First-principles data

* ReSSe (P-3m1, trigonal), +2% (0001) biaxial strain: PBE+D3(BJ) electronic density of states near the Fermi level (within about 0.2 eV) 0.708 states/eV per atom, average in-plane normal stress (+ tensile, − compressive) 1.754 GPa
* ScNbO4 (P-4m2), at 8 GPa: PBE calculated energy gap 1.86 eV [experiment: ScNbO4 (monoclinic wolframite-type, P2/c) at ambient pressure: band gap 4.8 eV (powder, UV-vis diffuse reflectance)]
* TiHfPb2O6 (P4mm, tetragonal), +1.6% (001) biaxial strain: PBE atomic volume 13.9 A^3/atom
* Ti2PbSrO6 (I-42m, tetragonal), -1% (001) biaxial strain: PET-OMAD-S (machine-learned potential) ΔE vs. the undeformed cell 2.346 meV/atom, average in-plane normal stress (+ tensile, − compressive) -3.120 GPa
* TiTaAl6 (C2/m): PBEsol electronic density of states near the Fermi level (within about 0.2 eV) 0.311 states/eV per atom
* ScYSi2O7 (C2, monoclinic), -0.8% (100) biaxial strain: HSEsol calculated smallest direct gap 6.689 eV
* CaS3 (Pmm2, orthorhombic): PBEsol atomic volume 20.9 A^3/atom
* Ta3W2Ru5 (P2/m), -2% biaxial strain in the (001) plane: MACE-MPA-0 (machine-learned potential) atomic volume 15.3 A^3/atom
* HfSnO4 (I41/a, tetragonal): HSE06@PBE calculated smallest direct gap 4.840 eV
* MoVSiN (R3m, rhombohedral), at a pressure of 1.5 GPa: SevenNet-0 (machine-learned potential) (remark: doubtful: it relaxed to a cell whose proportions differ from the given one's by over 8%) atomic volume 11.7 A^3/atom
* K2Br3 (R-3c, rhombohedral), at a pressure of 4 GPa: PBE atomic volume 30.0 A^3/atom
* InScAl2N4 (Pm): PBE E_form -1.02 eV/atom